Computed values

Crystal & Symmetry & System & Method & Remark & Computed VBM–CBM gap [eV] & observed \\
\hline
C10H16N2Se2 & P-1 & at 1 GPa & DD-RSH-CAM & - & 4.7 & - \\
C$_{3}$H$_{20}$N$_{4}$O$_{10}$ & Fmm2, orthorhombic & - & HSE06+D3(BJ) & - & 6.6 & - \\
AuPt$_{3}$Zr$_{2}$Hf$_{2}$ & Fmm2, orthorhombic & - & hybrid DFT (HSE06) & - & 0.0 & - \\
PtCoIr$_{2}$ & P4mm, tetragonal & magnetic ordering: 90° spiral & DFT (PBEsol) & - & 0.0 & - \\
Cr2 Mo1 N4 V1 & P-6m2 & biaxial ε∥ = -2.25%, (0001) plane & hybrid DFT (HSE06) & - & 0.0 & - \\
C$_{6}$H$_{21}$AlN$_{3}$P & Cc, monoclinic & - & HSE06+D3(BJ) & - & 5.8 & - \\
Ti$_{10}$B$_{5}$CSi$_{4}$ & Pm, monoclinic & uniaxial strain ∥ [100]: +1% & SCAN+rVV10 & - & 0.0 & - \\
zircon-type ZrSiO$_{4}$ & - & (110) plane strained biaxially by +1% & HSEsol & - & 6.4 & unstrained ZrSiO4 (I41/amd): band gap 7.1 eV (estimate from synchrotron-excited luminescence spectra) \\
PbBaAsCl & Pmm2, orthorhombic & - & rVV10 & - & 0.0 & - \\
C10H8Br2F2Sb2Pt & P-1 & - & rVV10 & - & 0.2 & - \\
Zn$_{4}$O$_{3}$S & I-42m, tetragonal & uniaxial strain ∥ [110]: -0.8% & B3LYP & - & 2.6 & - \\
Ta$_{4}$SrO$_{11}$ & P6$_{3}$22, hexagonal & external pressure of 4 GPa & hybrid DFT (HSE06) & - & 5.1 & - \\
MnAcTeO$_{6}$ & P-31c, trigonal & - & DFT (PBEsol) & - & 0.0 & - \\
C10H9BrN2O & P-1 & - & r²SCAN+D4 & - & 3.3 & - \\
C$_{20}$H$_{12}$F$_{2}$N$_{4}$O$_{4}$ & C2/c, monoclinic & (100) plane strained biaxially by +1% & RS-DDH & - & 3.7 & - \\
Zr$_{2}$HfSe$_{6}$ & P-31c, trigonal & - & r²SCAN+D3(BJ) & - & 0.7 & - \\
Ta5Cr2 & R-3m & -0.75% biaxial strain in the (0001) plane & DFT (r2SCAN) & - & 0.0 & - \\
AlFe$_{5}$V$_{4}$ & P4/mmm, tetragonal & - & DFT (r2SCAN) & doubtful & 0.0 & - \\
calcium metavanadate & C2/m, monoclinic & ε = -1.5% along [010], all other strain components zero & hybrid DFT (HSE06) & - & 4.5 & - \\
V5Se4 & I4/m & - & DFT (PBEsol) & - & 0.0 & - \\
Cs2CaZn2S4 & C2/m & +1% uniaxial strain along [010] & DSH+SOC & - & 4.5 & - \\
carbon dioxide & R-3c, rhombohedral & external pressure of 1 GPa & HLE17 & - & 8.2 & - \\
Cs2SeCl2Br4 & I4/mmm & - & LC-ωPBE & - & 7.1 & - \\
Hg$_{2}$Mg$_{2}$SeTe$_{3}$ & P3m1, trigonal & - & hybrid DFT (HSE06) & - & 0.6 & - \\